Calculated properties

formula; space group; case; theory; remark; result; experiment
CuInSnTe4; I-4; -; r²SCAN+rVV10; -; "crystal density 5.92 g cm⁻³; signed distance to the hull of all other phases (positive above) 10 meV/atom; cohesive energy 3.16 eV per atom"; -
K2PdPt; Pmma; -; optB86b-vdW; the magnetic order is undecided; "maximum local magnetic moment 0.20 μB; saturation magnetization 0.02 T; absolute DOS spin polarization at EF 9 %; lowest energy among non-FM spin configurations, referenced to FM 3 meV per magnetic atom"; -
MgBeF4; I-4; -; DFT-r2SCAN; -; net magnetic moment μ 0.0 μB per atom; -
Ba2LuSbO6; Fm-3m; -; DFT-HSE06; -; formation enthalpy -2.8 eV per atom; -
cobalt(III) oxyhydroxide; R3m; -; DFT-r2SCAN; -; formation enthalpy -1.2 eV per atom; -
Fe2PdCu; I4/mmm; -; DFT-r2SCAN; -; "r.m.s. velocity on the Fermi surface 6.05 10⁵ m/s; majority-spin plasma frequency squared minus minority-spin plasma frequency squared 24.3 eV²"; -
Hg2InSe3I; P21; -; an optimally tuned hybrid with spin-orbit coupling; -; calculated electronic band gap 1.6 eV; -
Zn2PoO3Br2; Pccn; -; DFT-HSE06; -; calculated minimum direct energy gap 4.34 eV; -
Bi2ZrB2O8; R-3m; -; r²SCAN+rVV10; -; "frequency of the lowest Γ-point optical mode -234 cm-1; highest optical phonon frequency for q → 0 including the nonanalytic term 1090 cm-1"; -
ZnGa2As2PH3S; Cmc21; -; DFT-HSE06; -; "calculated minimum direct energy gap 2.35 eV; crystal density 3.77 g cm⁻³"; -
LiC2O2; C2/m; -; HSE06, on the structure from r²SCAN, of the electrons alone, at long wavelengths; -; "Δn (HSE06) 0.314; refractive index from the HSE06 hybrid functional 1.653"; -
Li5Ba2Cu4; R3m; -; DFT-r2SCAN; -; formation enthalpy 0.0 eV per atom; -
Cs2Nb3Sn5Br; P-3m1; -; DFT-r2SCAN; the magnetic order is undecided; "maximum local magnetic moment 0.10 μB; saturation magnetization 0.01 T; absolute DOS spin polarization at EF 5 %; lowest energy among non-FM spin configurations, referenced to FM 3 meV per magnetic atom"; -
RbAu3Te2; P-3m1; -; r²SCAN+rVV10; -; calculated electronic band gap 1.5 eV; -
α-tantalum hemicarbide; -; -; r²SCAN+rVV10, from the Fermi surface; -; average Drude plasma frequency 3.93 eV; -
KLi3Au2; P4/nmm; -; DFT-r2SCAN; -; net magnetic moment μ 0.0 μB per atom; -
MgAuIn; F-43m; -; DFT-r2SCAN; -; "lowest plasma energy Ep over electric-field directions 7.63 eV; total solar absorptance of a smooth, flat surface 21 %; LSPR quality factor −ε′/ε″ (λ = 633 nm) 3.08; reflectance (633 nm) 87 %; daylight transmittance at a film thickness of 10 nm 53 %"; -
TaWTe4; Pm; wavelength: 633, thickness: 10; r²SCAN, for the best-conducting or the mean polarisation; -; lowest plasmon energy ħω_p (highest-conductivity or averaged polarization) 19.60 eV; -
ScZrInN; P-6m2; -; DFT-r2SCAN; -; "crystal density 6.36 g cm⁻³; cohesive energy 5.53 eV per atom; DOS at the Fermi level 0.236 per eV per atom"; -
Na3LiBe2F8; C2/c; -; DFT-r2SCAN; -; static dielectric constant ε0 8; -
CaGeSe2; P21/m; -; DFT-r2SCAN; -; net magnetic moment μ 0.0 μB per atom; -
Pb2OClF; Cmme; -; DFT-r2SCAN; -; "electron DOS mass 0.383 m0; lightest principal electron mass 0.354 m0; m*e along the heaviest axis 0.421 m0; vertical energy gap from the conduction band edge to the next band up 0.80 eV; hole density-of-states effective mass 5.179 m0; effective hole mass mh* along the direction of smallest mass 1.613 m0"; -
GaAl2AsSe3; Pmm2; -; DFT-HSE06; -; calculated minimum direct energy gap 2.19 eV; -
Cs4BaAs2; P42/mcm; -; DFT-HSE06; -; calculated electronic band gap 1.1 eV; -
LiNi6Si4; P-6m2; -; DFT-r2SCAN; -; "crystal density 5.99 g cm⁻³; signed distance to the hull of all other phases (positive above) 3 meV/atom; cohesive energy 4.87 eV per atom; DOS at the Fermi level 0.31 per eV per atom"; -
Y2Ru3Ge5; Ibam; -; PBEsol, at 300 K with vibrations; -; mean atomic volume at room temperature from the PBEsol functional with lattice vibrations 17.37 Å3/atom; -
TlCuTe; P213; -; r²SCAN+rVV10; -; "crystal density 8.07 g cm⁻³; cohesive energy 3.14 eV per atom"; -
tetragonal Ni12P5; -; -; DFT-r2SCAN; -; volume per atom 11 Å3/atom; volume = 11.15 Å³/atom (diffraction)
Ca2PBr; R-3m; -; G₀W₀@r²SCAN (with r²SCAN's spin-orbit coupling added); -; "smallest direct bandgap in single-shot GW (G₀W₀) with spin–orbit effects 3.10 eV; calculated offset of the smallest direct gap above the band gap in G0W0 with SOC 0.03 eV"; -
protoenstatite (magnesium metasilicate); -; -; DFT-r2SCAN; -; "crystal density 3.10 g cm⁻³; signed distance to the hull of all other phases (positive above) 6 meV/atom; cohesive energy 6.04 eV per atom"; density = 3.1 g/cm³ (protoenstatite, 293 K)
YRh3Ga2; P6/mmm; -; r²SCAN+rVV10; -; formation enthalpy -0.8 eV per atom; -
sodium tetrafluoroaurate; P4/mbm; element: Na; a learned potential, harmonic, on a structure that the potential relaxed and DFT didn't; -; "lowest Γ-point optical phonon frequency from a machine-learned potential (negative if imaginary) 48 cm-1; ML-potential frequency of the top Gamma-point phonon excluding the LO shift 615 cm-1; lowest phonon frequency at cell-doubling wavevectors from a machine-learning potential (negative if imaginary) 27 cm-1; largest imaginary phonon frequency from a machine-learning potential (given as negative, 0 if none) 0 cm-1; MLIP maximum phonon frequency 656 cm-1; first moment of the normalised phonon DOS from a machine-learned potential 263 cm-1"; -